First-principles data

Formula, Space group, Case, Method, Remark, Result, observed
body-centered cubic K(111) slab, -, 21.4 Å slab, PBE, -, surface energy 0.13 J/m², "K (bcc, Im-3m): mean surface energy 0.149 J/m²"
Cr2Br3Cl3, -, sheet, PBE, doubtful: it includes the strain energy of another functional's geometry, energy of mixing from CrBr3 and CrCl3 as such sheets 4.510 meV/atom, -
VSn4S5Se5, Cm, "Cl_S (site 5 of 5), Cl doping level: 10%", vdW-DF-cx, -, calculated gap between filled and empty levels 0.038 eV, -
InGa2As3(100) slab, I-4m2, 6.2 Å slab, rVV10, -, surface energy 0.70 J/m², -
RuRhAl2, P4/mmm, -, revTPSS, -, density of states within about 0.4 eV of the Fermi level 0.397 states/eV per atom, -
InAlAs2(10-10) slab, P-3m1, 6.7 Å slab, PBEsol, -, work function 5.06 eV, -
VSnS4, C2/m, -, rVV10, -, mean spacing of the layers 5.561 Å, -
Cd2STe, P3m1, "neutral Li interstitial, under -0.75% of biaxial strain in the (0001) plane (on the ordered crystal's own axes), 36-atom cell, from the pure elements", PBEsol, -, defect formation energy -0.38 eV, -
Mo4Se7Te, P3m1, -, LDA, -, calculated widest gap near the Fermi level 0.486 eV; calculated gap between filled and empty levels 0.486 eV, -
CdCl2-type CdBr2, -, "2D sheet, 1 layer thick", r²SCAN+D4, -, electron affinity 3.67 eV, -
PbSnOF2, Pmmn, -, PBEsol, -, energy of formation -1.89 eV per atom, -
ZrO2(010) slab, Pnma, 6.8 Å slab, AM05, -, calculated smallest direct gap 3.525 eV, "bulk ZrO2 (monoclinic, P21/c): smallest direct gap 5.3 eV (electron energy loss spectroscopy)"
Ti2CN(11-20) slab, R-3m, 4.5 Å slab, LDA, -, work function 4.12 eV, -
ilmenite-type ZnTiO3, R-3, -, SevenNet-0 (machine-learned potential), -, energy of formation -2.42 eV per atom, formation enthalpy -309.1 kcal/mol (298 K)
TiSe(001) slab, Pnma, 12.5 Å slab, LDA, -, density of states within about 0.2 eV of the Fermi level 1.208 states/eV per atom, -
HfNbS4, P-3m1, "Ta_Nb, sublattice concentration 1/4", optB86b-vdW, -, density of states within about 0.4 eV of the Fermi level 0.339 states/eV per atom, -
Ge2SiN4, Pm, "S substituting for N (site 4 of 8), 1 in 16", PBEsol, -, substitution energy 3.64 eV, -
GeSiO4, P21/c, -, r2SCAN, doubtful: it includes the strain energy of another functional's geometry, energy of formation -2.37 eV per atom, -
wurtzite ZnS(11-20) slab, P63mc, 5.8 Å slab, PW91+U, doubtful: it includes the strain energy of another functional's geometry, surface energy 0.45 J/m², -
alpha-LiBO2(010) slab, -, 6.6 Å slab, r2SCAN, -, electron affinity 0.71 eV, -
Au2InSn2Sb, P-4m2, "neutral Sn-on-Sb antisite, 24-atom cell, from the pure elements", PBE, doubtful: it includes the strain energy of another functional's geometry, defect formation energy -0.30 eV, -
2H-GaAs(11-20) slab, -, 10.1 Å slab, PET-OMAD-S (machine-learned potential), -, surface energy 0.59 J/m², "GaAs (zinc-blende, F-43m): surface energy 0.86 J/m² ((110) face)"
PbSe, Cmcm, "2D sheet, 1 layer thick", optB88-vdW, -, mean electron mass 0.13 electron masses, -
YNi2Si2, I4/mmm, "(100) surface, 7.9 Å film", PBEsol, -, mean distance to the nearest neighbour 2.365 Å; distance between the film's outermost nuclei 6.151 Å; shortest distance between two atoms 2.202 Å, -